First-principles data

| compound | symmetry | case | functional | remark | result | experimental value |
|---|---|---|---|---|---|---|
| Hf2Zr2Se4Te3S | - | sheet, +1% uniaxial strain along a shortest lattice vector | CHGNet 0.3.0 (machine-learned potential) | - | energy relative to the unstrained cell 0.196 meV/atom; uniaxial stress, positive in tension 0.158 N/m | - |
| orthorhombic cobalt nickel silicide (Co2NiSi6) | Immm, #71 | - | LDA+SOC | - | density of states within about 0.2 eV of the Fermi level 0.234 states/eV per atom | - |
| delafossite CuInO2 | - | - | PBEsol | - | lowest optical phonon at the zone centre (negative if imaginary) 125.5 cm⁻¹ | - |
| orthorhombic scandium indium nitride (ScInN2) | Pmn21, #31 | uniaxial ε_[001] = +2.4%, ε_⊥ = 0 | r²SCAN+D3(BJ) | without LO-TO splitting | highest zone-center phonon 619 cm⁻¹ | - |
| monoclinic hafnium zirconium palladium phosphide (HfZrPdP) | P21/m, #11 | - | PW91 | - | density of states within about 0.2 eV of the Fermi level 0.706 states/eV per atom | - |
| rhombohedral Al2PAs | R3m, #160 | (0001) plane strained biaxially by +1.5% | GFN1-xTB (tight binding) | - | volume 21.9 Å³ per atom | - |
| cubic Cs-Bi compound Cs3Bi | Fm-3m, #225 | in the unit cell of Cs3Sb | PBE | - | hole mass (harmonic mean over directions) 0.679 m_e | - |
| CrN | P63/mmc | on the lattice of MoN | PBEsol | - | mean distance to the nearest neighbour 2.156 Å; mean distance from the Cr site to its 6 nearest neighbours 2.156 Å | - |
| monoclinic ScInSi2O7 | C2, #5 | - | rSCAN | doubtful: it includes the strain energy of another functional's geometry | formation energy -3.01 eV per atom | - |
| wurtzite ZnO | P63mc, #186 | - | PBE+D3(BJ) | doubtful | static dielectric constant 10.4 | static permittivity = 9 (300 K, bulk material) |
| rhombohedral Ga2CS | R3m, #160 | uniaxial ε_[0001] = +2%, ε_⊥ = 0 | rev-vdW-DF2 | - | computed band gap 0.85 eV | - |
| hexagonal sodium iodide (NaI) | P63/mmc, #194 | - | LDA | doubtful: it includes the strain energy of another functional's geometry | energy relative to the rocksalt structure 68.41 meV/atom | - |
| hexagonal platinum silicide (PtSi) | P63/mmc, #194 | - | PET-MAD-S 1.6 (machine-learned potential) | - | volume 15.8 Å³ per atom | PtSi (Pnma): volume = 14.79 Å³/atom (diffraction) |
| rock-salt InN | - | relaxed from Cmcm | PBE+rVV10L | doubtful: it includes the strain energy of another functional's geometry | energy relative to the zinc blende structure 161.0 meV/atom | - |
| Cd2Zn3Se3Te2 | R3m | - | TPSS | doubtful: the gap is so narrow that the bands may be inverted | electron effective mass 0.07 electron masses | - |
| monoclinic InGaO3 | - | - | HSE06@PBE | - | computed band gap 2.74 eV | band gap = 3.3 eV (β-Ga2O3 type, approximate) |